Calculated properties

According to PBE, SrGe2 (space group No. 139) has a density of electronic states g(E) within roughly 0.2 eV on either side of the Fermi level of 0.503 states/eV per atom, an average Fermi velocity of 4.837 10⁵ m/s, a C11 of 38.61 GPa, a C12 of 16.98 GPa, a C13 of -0.15 GPa and a C33 of 121.4 GPa.
According to PBEsol, B2 HfRu (space group Pm-3m) (-3% biaxial strain in the (110) plane) has a V/N of 16.0 Å³/atom. Experimentally, unstrained HfRu (Pm-3m) has a volume of 16.77 Å³/atom (diffraction).
At the r2SCAN+rVV10 level, CdMnSe2 (space group No. 156) (remark: doubtful: it includes the strain energy of another functional's geometry) shows a ΔHf of -0.79 eV/atom.
According to PBE, Mg5ZnO6 (space group No. 10) ([001] axis strained uniaxially by -2.4%) has a longest Mg–X distance (X = first-shell neighbor) of 2.128 angstrom and an average lateral strain of 0.451 %.
At the RPBE level, 2H-GaP (-1.5% equibiaxial strain in (0001), other strain components zero) (remark: doubtful) shows an electron band mass of 0.34 mₑ. As measured, GaP (F-43m) has an electron mass of 0.25 m_e (n-type, cyclotron mass, B along [100], pulsed-field cyclotron resonance).
According to PBE+U, TlGeVO5 (space group No. 15) has a calculated Eg sampled on the k-grid (possibly larger than the full-zone gap, set to 0 when less than 0.1 eV) of 0.00 eV.
At the PBEsol level, Sn3N4 (space group No. 220) shows a crystallographic density Dx of 6.687 g/cc, a nearest-neighbor distance averaged over all atoms of 2.059 angstrom, a lattice parameter a of 7.425 angstrom and an average of the 8 shortest interatomic distances from the Sn site of 2.730 angstrom. When Sn3N4 (γ, spinel, Fd-3m) is measured, the density is 7.42 g/cm³.
According to EAM (force field), bcc Fe (space group Im-3m) has a V/N of 11.8 Å³/atom. In experiments on it, the volume is 11.70 Å³/atom (8 K, diffraction).
At the PBE+U level, Cu2InAlSe4 (space group No. 164) shows a calculated Eg^dir of 0.887 eV.
According to PBEsol, PbSb2O6-type CaSb2O6 has a directional harmonic mean hole mass ⟨1/mh*⟩⁻¹ of 3.211 mₑ.
At the PBE+D3(BJ) level, Ga4Te2SeS (space group P3m1) shows a lowest optical phonon frequency at Γ (imaginary shown as negative) of 22.17 cm⁻¹.
According to LDA, BeY3PS4 (space group No. 215) has a calculated band gap of 1.59 eV.
According to PBEsol, HfB12 (space group No. 225) has a V/N of 7.6 Å³/atom.
According to PBE, PdO2 (space group No. 136) has a V/N of 11.3 Å³/atom.
At the PBEsol level, PtCo3Si4 (space group No. 38) shows a net magnetic moment μ of 0.16 μB per atom.
At the r2SCAN level, BaSrMn2O6 (space group No. 187) ([1-100] axis strained uniaxially by -2.4%) (remark: not the ground state; doubtful) shows a directional harmonic mean hole mass ⟨1/mh*⟩⁻¹ of 3.180 mₑ.